DFT results

## V2MoO8 (Cmm2), -0.75% uniaxial strain along [100]
TASK results
hole eff. mass (directional harmonic avg.): 2.009 mₑ

## Ag3BiSe4 (P-43m)
r2SCAN results
Poisson's ratio from the Hill-averaged bulk and shear moduli: 0.416
speed of sound (longitudinal, polycrystalline): 3.158 km s⁻¹
polycrystalline transverse sound velocity: 1.198 km s⁻¹
elastic-constant Debye temperature T_D: 132.8 K

## S2As2O9 (P21/c), at 0.5 GPa
optB88-vdW results
hole eff. mass (directional harmonic avg.): 2.708 mₑ

## BiNbO4 (C2/c), +0.75% biaxial strain in the (010) plane
SevenNet-l3i5 (machine-learned potential) results
atomic volume: 13.8 Å³/atom
experimental value: unstrained BiNbO4 (P-1): volume 13.55 Å³/atom (diffraction)

## rock-salt CdO, +2% biaxial strain in the (001) plane
r2SCAN results
DOS within ~0.2 eV of E_F: 0.044 states/eV per atom
E(ε) − E(0): 6.412 meV/atom
mean in-plane normal stress in the tension-positive convention: 3.745 GPa

## AgVS2 (R3m)
SCAN results
DOS within ~0.2 eV of E_F: 0.476 states/eV per atom
average band velocity magnitude at E_F: 3.754 10⁵ m/s

## Sc2CuAlO5 (P3m1), on the lattice of Sc2CuGaO5
LDA results
remark: doubtful: the gap is so narrow that the bands may be crossed or inverted
computed bandgap energy: 0.09 eV

## Mg4RhAu (Cmmm)
SCAN results
DOS within ~0.2 eV of E_F: 0.382 states/eV per atom

## Pt2Pd3Cu (P4/mmm), +0.8% uniaxial strain along [100]
PET-OMat-S (machine-learned potential) results
E(ε) − E(0): 0.438 meV/atom
uniaxial stress (+ tensile, − compressive): 1.159 GPa

## Cd2LuSbO6 (C2/m)
MACE-MPA-0 (machine-learned potential) results
atomic volume: 13.0 Å³/atom

## C17H13F3O5S (P-1), at 2 GPa
HSE06+D3(BJ) results
remark: doubtful: the cell isn't fully relaxed
computed bandgap energy: 2.24 eV

## CoAg3Au3In5 (P3m1)
HSEsol results
remark: doubtful: the run may have ended in a false, metastable or unconverged electronic or spin state
atomic volume: 21.2 Å³/atom